{"formula": "ordered MgAs0.5P3.5", "sg": "P1, No. 1", "case": "under biaxial strain of +2% in the (001) plane", "xc": "HSE06", "d_max from As to its first coordination shell [Å]": 2.307, "ε⊥ (normal to the (001) plane) [%]": -1.079}
{"formula": "AgGaP2S6", "sg": "C2, No. 5", "xc": "HSE06+D3(BJ)", "incompressibility [GPa]": 39}
{"formula": "MgVN2", "sg": "R-3m, No. 166", "xc": "TM", "atomic volume [A^3/atom]": 9}
{"formula": "ordered Sr0.5Ca0.5LaPd2As2", "sg": "C2/m, No. 12", "xc": "AM05", "remark": "doubtful: it includes the strain energy of another functional's geometry", "formation enthalpy [eV atom⁻¹]": -1.1}
{"formula": "Hf8Rh2AgAu", "sg": "I4/mmm, No. 139", "case": "-3% biaxial (110) strain at constant perpendicular cell length", "xc": "PBEsol", "lowest Γ-point phonon frequency excluding acoustic modes (imaginary reported as negative) [cm⁻¹]": 65.58}
{"formula": "RbMgAuTe2", "sg": "Cmme, No. 67", "xc": "HISS+SOC", "calculated direct band gap [eV]": 3.171}
{"formula": "Ga4BAs3Sb2", "sg": "Cm, No. 8", "xc": "PBEsol", "transverse sound velocity vt of the polycrystalline aggregate [km s⁻¹]": 2.844, "Debye characteristic temperature from elastic data [K]": 331.6}
{"formula": "NbPdSi", "sg": "P63/mmc", "xc": "PBEsol", "remark": "without LO-TO splitting", "highest Γ-point phonon frequency [cm⁻¹]": 346}
{"formula": "YBiO2Se", "sg": "Cmcm, No. 63", "xc": "MACE-MPA-0 (machine-learned potential)", "formation enthalpy [eV atom⁻¹]": -2.1}
{"formula": "white tin (Sn)", "case": "under biaxial strain of +0.8% in the (100) plane", "xc": "MACE-MPA-0 (machine-learned potential)", "atomic volume [A^3/atom]": 29, "experiment": "unstrained Sn (I41/amd): volume = 27.06 Å³/atom (298 K, diffraction)"}
{"formula": "CaO2", "sg": "C2/c, No. 15", "xc": "HSE06+BSE", "binding energy of the first direct exciton [eV]": 1.984, "n(589 nm) with excitonic effects": 1.848, "experiment": "CaO2 (tetragonal, I4/mmm): refractive index = 1.895 (at 589 nm)"}
{"formula": "Al5As3Se3", "sg": "Pmm2, No. 25", "xc": "r2SCAN", "remark": "doubtful", "average electron effective mass [m_0]": 0.34}
{"formula": "WTiN", "sg": "P2/m, No. 10", "case": "fixed WMoN cell", "xc": "r2SCAN", "mean nearest-neighbor separation [Å]": 2.071, "mean Ti-site bond distance (CN = 3) [Å]": 2.071}
{"formula": "FeAuNi", "sg": "I4mm", "xc": "PBEsol", "lowest Γ-point phonon frequency excluding acoustic modes (imaginary reported as negative) [cm⁻¹]": 113.0}
{"formula": "Pt3Mg", "sg": "Pm-3m, No. 221", "xc": "PBEsol", "atomic volume [A^3/atom]": 15, "experiment": "Pt3Mg (P4/mmm): volume = 14.00 Å³/atom (diffraction)"}
{"formula": "Pt2IrSi3", "sg": "P4/mmm, No. 123", "xc": "PBEsol", "atomic volume [A^3/atom]": 14}
{"formula": "TiCrN", "sg": "P4/nmm, No. 129", "xc": "optB86b-vdW", "density of states N(E) averaged over approximately EF ± 0.2 eV [states/eV per atom]": 0.594}
{"formula": "Mg2SSe", "sg": "P3m1", "xc": "HSE06", "calculated energy band gap [eV]": 3.9}
{"formula": "Mg2PbSe2S", "sg": "C2/m, No. 12", "xc": "revTPSS", "mixing enthalpy with respect to P-3m1 Mg2PbS3 and P-3m1 Mg2PbSe3 [meV atom⁻¹]": 3.484}
{"formula": "ordered PbSe0.8Te0.2", "sg": "I4/mmm, No. 139", "xc": "LDA (VWN)", "calculated direct band gap [eV]": 0.228}
{"formula": "Rb3InH6", "sg": "Fm-3m, No. 225", "xc": "r2SCAN", "lowest Γ-point phonon frequency excluding acoustic modes (imaginary reported as negative) [cm⁻¹]": -252.4, "ε∞ (isotropic average)": 3.119, "n_avg (long-wavelength limit, mean over directions)": 1.766, "birefringence (ne − no)": 0.000}
{"formula": "Ti3C2N", "sg": "I4/mmm, No. 139", "case": "fixed Zr3C2N cell", "xc": "HISS", "density of states N(E) averaged over approximately EF ± 0.2 eV [states/eV per atom]": 0.236}
{"formula": "La3YS6", "sg": "P3m1, No. 156", "case": "-1.5% biaxial (11-20) strain at constant perpendicular cell length", "xc": "r2SCAN", "lowest Γ-point phonon frequency excluding acoustic modes (imaginary reported as negative) [cm⁻¹]": 58.05, "ε∞ (isotropic average)": 6.396, "n_avg (long-wavelength limit, mean over directions)": 2.529}
{"formula": "LuNbS4", "sg": "C2/c, No. 15", "xc": "r2SCAN", "remark": "without LO-TO splitting", "highest Γ-point phonon frequency [cm⁻¹]": 437}